First-principles data

[GGA-PBEsol] Pd5Ga (P-62m): product of resistivity and electron mean free path along the c direction = 14.58 10⁻¹⁶ Ω m², νH = 0.393, polycrystalline longitudinal sound velocity = 4.691 km/s, transverse sound velocity vt of the polycrystalline aggregate = 1.966 km/s, Debye characteristic temperature from elastic data = 271.9 K
[HSE] F6NiSn (R-3), -3% uniaxial strain along [0001]: a = 5.387 Å, cell length c = 13.36 Å, density ρ = 4.323 g cm⁻³, ⟨dNN⟩ = 1.972 Å, d_min(Sn–first shell) = 1.967 Å, maximum first-shell bond length around tin = 1.967 Å [lab value: unstrained F6NiSn (R-3): a = 5.15 Å (powder, uncertain last digit)]
[SevenNet-0 (machine-learned potential)] Pb6Se7Zn (I4/mmm): Voigt–Reuss–Hill shear modulus = 16.58 GPa, VRH Young's modulus = 42.84 GPa, elastic modulus C11 = 61.91 GPa, elastic modulus C12 = 38.81 GPa, elastic modulus C13 = 7.55 GPa, elastic modulus C33 = 78.43 GPa
[SCAN] AgVZr (P4/nmm), at 2.5 GPa: DOS near EF (about ±0.2 eV) = 0.788 states/eV per atom
[SevenNet-0 (machine-learned potential)] ScZrP2 (P4/mmm): lowest optical phonon frequency at Γ (imaginary shown as negative) = 102.5 cm^-1
[rev-vdW-DF2] InSn3 (I4/mmm) (remark: doubtful): DOS near EF (about ±0.2 eV) = 0.464 states/eV per atom
[GGA-PBEsol] CdIn2O6Zn2 (R3m), -3% biaxial strain in the (11-20) plane: average volume per atom = 13 Å³/atom
[GGA-PBEsol] As4In7Sb3 (R3m): average volume per atom = 31 Å³/atom
[r²SCAN] ordered BaHf0.5Zr0.5N2 (I-4): ε∞ (isotropic average) = 6.047, directionally averaged long-wavelength refractive index = 2.459, ne − no = -0.115
[DFT-LDA] AlAuCu6 (P-6m2) (remark: doubtful): DOS near EF (about ±0.2 eV) = 0.248 states/eV per atom
[SevenNet-l3i5+D3(BJ) (machine-learned potential)] CdKRbSe4Zn2 (Cm): B0 = 30 GPa
[GGA-PBEsol] strontium tin oxide (SrSnO3) (Pm-3m), at 10 GPa (remark: without LO-TO splitting): highest Γ-point phonon frequency = 776 cm^-1